Computed values

We ran PET-OMAD-S (machine-learned potential) on MgPd2As [Fm-3m, #225] and found that its isotropic aggregate VP is 4.131 km s⁻¹, its transverse sound velocity vt of the polycrystalline aggregate is 1.390 km s⁻¹ and its elastic-constant Debye temperature TD is 189.2 K.
We ran PBEsol on Ga3AlAsSb3 [Pmm2, #25] and found that its incompressibility is 56 GPa.
We ran PET-OMat-S (machine-learned potential) on Ag2Pb2Se3 [C2/m, #12] and found that its enthalpy of formation is -0.31 eV per atom.
When TaNbCu3Al3 [P4mm, #99] (-3% equibiaxial strain in (001)) is calculated with rev-vdW-DF2, the mean density of states in a window of roughly ±0.2 eV centred on EF is 0.509 states/eV per atom.
We ran PBEsol on PbSnZn2Te4 [C2/m, #12] and found that its elastic-constant Debye temperature TD is 177.0 K.
When Nb2Si3C5 [P3m1, #156] is calculated with PBEsol, the incompressibility is 204 GPa.
When Zn2SnPbSb4 [I-4, #82] is calculated with PET-OMat-S (machine-learned potential), the atomic volume is 33.5 Å³ per atom.
When Ga2Al4InP7 [Cm, #8] is calculated with HSE06, the calculated bandgap is 2.03 eV.
When TiSi2 [P21/m] is calculated with AM05, the mean density of states in a window of roughly ±0.4 eV centred on EF is 0.291 states/eV per atom.
When Cu2InAlSe4 [I-4] (+0.75% biaxial strain in the (001) plane) is calculated with HSE06, the calculated bandgap is 1.48 eV.
When PdAuZn [I4mm, #107] is calculated with HSE06, the mean density of states in a window of roughly ±0.2 eV centred on EF is 0.277 states/eV per atom and the average Fermi velocity is 9.929 10⁵ m/s.
When ScPt2Cd [I-4m2, #119] is calculated with BEEF-vdW, the mean density of states in a window of roughly ±0.2 eV centred on EF is 0.382 states/eV per atom and the average Fermi velocity is 5.378 10⁵ m/s.
When Ta2AgCu5 [P4/mmm, #123] is calculated with BEEF-vdW, the atomic volume is 14.3 Å³ per atom.
We ran PBEsol on Ca2AuCuP2 [P-6m2] (-1% biaxial strain in the (10-10) plane) and found that its atomic volume is 18.9 Å³ per atom.
We ran r2SCAN on Cu2ZnSiS4 (copper zinc silicon sulfide) [Pmn21, #31] (+0.75% uniaxial deformation along [001]) (remark: without LO-TO splitting) and found that its highest optical phonon frequency at Γ is 515 cm⁻¹.
We ran PBEsol+DMFT on TaNbSi2P2 [P4mm, #99] and found that its largest long-lived d-shell local moment in the paramagnetic state is 0.060 Bohr magnetons, its maximum short-time (τ = 0) d-shell moment is 1.696 Bohr magnetons and its mass enhancement m*/m is 1.025.
When RhZn2In [I-4m2, #119] is calculated with HSE06, the calculated bandgap is 0.00 eV.
We ran MACE-MPA-0 (machine-learned potential) on Ti2CO [R3m, #160] (remark: without LO-TO splitting) and found that its highest optical phonon frequency at Γ is 534 cm⁻¹.
We ran HSE06 on AlB2-type TaB2 [P6/mmm] and found that its atomic volume is 9.1 Å³ per atom. As measured, it has a volume of 8.93 Å³/atom (diffraction).
When Hg2Ag3 [C2/m, #12] is calculated with MACE-MPA-0 (machine-learned potential), the Hill-averaged shear modulus GH is 14.54 GPa, the Hill-averaged Young's modulus is 40.65 GPa, the Poisson's ratio νH in the Hill approximation is 0.398, the isotropic aggregate VP is 2.655 km s⁻¹, the transverse sound velocity vt of the polycrystalline aggregate is 1.092 km s⁻¹ and the elastic-constant Debye temperature TD is 136.2 K.
We ran r2SCAN+D3(BJ) on Zr2SSeTe2 [P3m1] (+1.6% uniaxial strain along [11-20]) and found that its atomic volume is 27.5 Å³ per atom.
We ran r2SCAN on BaFe2C2 [I4/mmm] (remark: without LO-TO splitting) and found that its highest optical phonon frequency at Γ is 609 cm⁻¹.
When NaS2F2 [C2/m, #12] is calculated with PBEsol (remark: without LO-TO splitting), the highest optical phonon frequency at Γ is 747 cm⁻¹.
We ran PBEsol on TaNiRhZn [I-4m2, #119] and found that its mean density of states in a window of roughly ±0.2 eV centred on EF is 0.537 states/eV per atom, its average Fermi velocity is 1.758 10⁵ m/s, its Hill-averaged shear modulus GH is 67.43 GPa, its Hill-averaged Young's modulus is 184.0 GPa, its C11 is 252.5 GPa and its C12 is 220.6 GPa.
When B2Al3N3P2 [R3m, #160] is calculated with r2SCAN, the enthalpy of formation is -0.58 eV per atom.
We ran PBEsol on Ga2AlP2As [P-3m1, #164] (in the unit cell of In2AlP2As) and found that its mean density of states in a window of roughly ±0.2 eV centred on EF is 0.498 states/eV per atom.
We ran r2SCAN on CsBr2 [C2/m] and found that its static dielectric constant is 10.0.
We ran r2SCAN-L on HfTaS3Se [P3m1, #156] (remark: doubtful: it includes the strain energy of another functional's geometry) and found that its enthalpy of formation is -1.35 eV per atom.
When AsS2 [C2, #5] is calculated with HSE06+D3(BJ), the calculated direct band gap is 2.748 eV.
We ran r2SCAN+D3(BJ) on SnPtS2Te2 [P2/m] (-3.6% uniaxial strain along [100], other dimensions held) and found that its strain energy is 3.184 meV/atom and its uniaxial stress (+ tensile, − compressive) is -1.105 GPa.
When TaNO [I41md] (-3% biaxial strain in the (001) plane) is calculated with HSE06+BSE, the index of refraction at 589 nm (excitons included) is 2.773.
When Cs2PbSb2 [Ibam] is calculated with HSE06, the softest optical mode frequency at q = 0 (negative if unstable) is 28.68 cm⁻¹.